According to SevenNet-0 (machine-learned potential), orthorhombic Ba2InNbO6 (No. 38) has a shear modulus (Hill average) of 51.74 GPa, a Young's modulus (Hill average) of 132.5 GPa, a Poisson's ratio (Hill average) of 0.280, a longitudinal speed of sound in a polycrystal of 5.192 km/s, a transverse speed of sound in a polycrystal of 2.869 km/s and an elastic Debye temperature of 383.6 K.
At the SevenNet-l3i5 (machine-learned potential) level, cubic CaSrSn2Se6 (No. 225) shows a shear modulus (Hill average) of 15.64 GPa, a Young's modulus (Hill average) of 42.10 GPa, an energy relative to the Imm2 structure of 252.6 meV/atom, a Poisson's ratio (Hill average) of 0.346, a longitudinal speed of sound in a polycrystal of 3.746 km/s and a transverse speed of sound in a polycrystal of 1.817 km/s.
At the MACE-MPA-0+D3(BJ) (machine-learned potential) level, BeCd4Zn3Se8 (Pm) shows a shear modulus (Hill average) of 18.54 GPa and a Young's modulus (Hill average) of 50.01 GPa.
At the DFT-PBEsol level, Cu (remark: doubtful) shows a shear modulus (Hill average) of 61.61 GPa, a Young's modulus (Hill average) of 166.1 GPa, an elastic constant C11 of 224.5 GPa, an elastic constant C12 of 161.5 GPa, an elastic constant C44 of 96.30 GPa and a Poisson's ratio (Hill average) of 0.348. Experimentally, it has a shear modulus of 44 GPa (approximate), a Young's modulus of 120 GPa (fcc), a C11 of 168 GPa (single crystal, 300 K), a C12 of 122.1 GPa (single crystal, 298 K), a C44 of 75.3 GPa (fcc, single crystal, 298 K) and a Poisson's ratio of 0.34 (fcc, 293 K).
At the PET-OMat-S (machine-learned potential) level, rhombohedral PbMgSeTe (No. 160) shows a shear modulus (Hill average) of 23.32 GPa, a Young's modulus (Hill average) of 59.47 GPa, an elastic constant C11 of 72.98 GPa, an elastic constant C12 of 30.50 GPa, an elastic constant C13 of 29.33 GPa and an elastic constant C33 of 72.42 GPa.
At the PET-MAD-S 1.6 (machine-learned potential) level, orthorhombic SnS (No. 62) shows a shear modulus (Hill average) of 16.05 GPa, a Young's modulus (Hill average) of 39.88 GPa, a Poisson's ratio (Hill average) of 0.242, a longitudinal speed of sound in a polycrystal of 3.090 km/s, a transverse speed of sound in a polycrystal of 1.802 km/s and an elastic Debye temperature of 202.6 K. Measurements on it find a shear modulus of 23.11 GPa (polycrystal, 97% dense, ultrasonic speeds), a Young's modulus of 39.6 GPa (ultrasonic pulse echo), a Poisson's ratio of 0.37 (ultrasonic pulse echo), a longitudinal speed of sound of 3715 m/s (ultrasonic pulse echo), a transverse speed of sound of 1701 m/s (ultrasonic pulse echo) and a Debye temperature of 190 K (effective lattice temperature seen by Sn, high-temperature region, 119Sn Mössbauer recoil-free fraction).
According to PET-OMat-S (machine-learned potential), WCrO6 (P4/mmm) has a shear modulus (Hill average) of 98.56 GPa, a Young's modulus (Hill average) of 239.9 GPa, an elastic constant C11 of 441.5 GPa, an elastic constant C12 of 15.34 GPa, an elastic constant C13 of 0.80 GPa and an elastic constant C33 of 361.8 GPa.
At the DFT-PBE level, cubic WNbMo2 (No. 225) shows a shear modulus (Hill average) of 110.6 GPa, a Young's modulus (Hill average) of 288.9 GPa, an elastic constant C11 of 444.3 GPa, an elastic constant C12 of 151.2 GPa, an elastic constant C44 of 91.46 GPa and a Poisson's ratio (Hill average) of 0.306.